Calculated properties

Crystal  Symmetry  observed  Theory  Remark  Magnetic moment [μB per atom]
tetragonal IrO2 (iridium oxide)  P42/mnm  -  LAK  in its own antiferromagnetic order  0.00
tetragonal potassium superoxide  -  -  DFT-LDA  -  0.33
Gd3Ga5O12 garnet  -  -  RPBE  in its own antiferromagnetic order  0.00
C15 GdIr2  -  saturation moment per atom 2.3 μB (MgCu2 type, 0 K)  r2SCAN+rVV10  -  2.35
NiWO4  P2/c  -  RPBE  in its own antiferromagnetic order  0.00
TiAl3-type TaPd3  -  -  GGA-PBE  -  0.00
hexagonal NbMn2  P63/mmc  -  HSE06+D3  in its own antiferromagnetic order  0.00
cubic Cu2NiSn  Fm-3m  -  revPBE  -  0.00
orthorhombic heptachromium tricarbide  -  -  BEEF-vdW  -  0.00
D022 VNi3  I4/mmm  -  PBE0  -  0.00
ilmenite nickel titanate  -  saturation moment per atom 0.446 μB (in a saturating field, 1.5 K, pulsed-field magnetisation)  vdW-DF2  in its own antiferromagnetic order  0.00
rock-salt vanadium monoxide  -  -  RPBE  in its own antiferromagnetic order  0.00